First-principles data

Formula, Space group, System, lab value, Functional, Result
CdSnSi2O7, C2, (001) in-plane biaxial strain of -1.5%, -, PBE0@PBE, "calculated direct gap Eg,dir 5.445 eV"
Cu2In3Sn, Amm2, -, -, r2SCAN, N(E) within ~0.2 eV of EF 0.358 states/eV per atom
PbMgS2, R3m, pressure: 4 GPa, -, LDA, lattice parameter a 3.895 Å; c-axis lattice parameter 22.70 Å; density 4.938 g/cc; mean nearest-neighbor separation 2.456 Å; shortest bond length from Pb to its first coordination sphere 2.680 Å; longest Pb–neighbour distance in the first coordination sphere 2.680 Å
TiTaRu2, Fm-3m, at 3 GPa, -, r2SCAN, lowest zone-center optical phonon frequency (negative if imaginary) 169.8 1/cm
Sc5GaN6, P-3m1, -, -, r2SCAN, direction-averaged hole mass mh (harmonic mean) 0.594 m_0; Hill-averaged shear modulus GH 140.4 GPa; Young's modulus E in the Hill approximation 346.1 GPa; elastic tensor component C11 431.6 GPa; elastic tensor component C12 123.6 GPa
Li5V2O6, Cc, -, -, r2SCAN, "calculated Eg sampled on the k-grid (possibly larger than the full-zone gap, set to 0 when less than 0.1 eV) 0.45 eV"
Ti3VO8, C2/m, +1.5% uniaxial deformation along [010], -, PBEsol, largest local magnetic moment (spin contribution) 0.695 μ_B; strain energy per atom 2.561 meV/atom; uniaxial stress (tension positive) 5.310 GPa
SBr, Aea2, -, -, r²SCAN+D3(BJ), average electron effective mass 3.27 m_0
diamond cubic Si, -, -, "shear modulus = 67 GPa (polycrystal, 298 K), Young's modulus = 169 GPa (diamond, 298 K, in the (111) plane), C11 = 167 GPa, C12 = 63.9 GPa (diamond cubic, single crystal, 300 K, picosecond acoustics phonon imaging), C44 = 80 GPa (single crystal, 300 K)", r2SCAN, Hill-averaged shear modulus GH 68.20 GPa; Young's modulus E in the Hill approximation 165.6 GPa; elastic tensor component C11 167.0 GPa; elastic tensor component C12 61.13 GPa; elastic tensor component C44 80.82 GPa
Ni2GaBi, Pmn2_1, +1.5% uniaxial deformation along [001], -, SevenNet-l3i5 (machine-learned potential), strain energy per atom 0.618 meV/atom; uniaxial stress (tension positive) 0.789 GPa
HfZrS2Se2, P3m1, -, -, GW (G₀W₀@PBE), "calculated direct gap Eg,dir 1.971 eV"
WCo3PtNi3, P-4m2, -2% uniaxial deformation along [110], -, r2SCAN, magnetic moment per atom 0.6 Bohr magnetons per atom
Nb2N, P-31m, in the V2N lattice, -, PBE, N(E) within ~0.2 eV of EF 0.302 states/eV per atom
Cu2NBr, P-4m2, -, -, PBEsol, density 5.803 g/cc; mean nearest-neighbor separation 2.065 Å; lattice parameter a 3.293 Å; c-axis lattice parameter 5.831 Å; mean bond length between the Br site and its 4 nearest neighbours 2.574 Å
HfWSi4, P2/c, -, -, PBEsol, mean atomic volume 15 Å3/atom
NbSiC2, R3m, -, -, PET-OMAD-S (machine-learned potential), lowest zone-center optical phonon frequency (negative if imaginary) 141.0 1/cm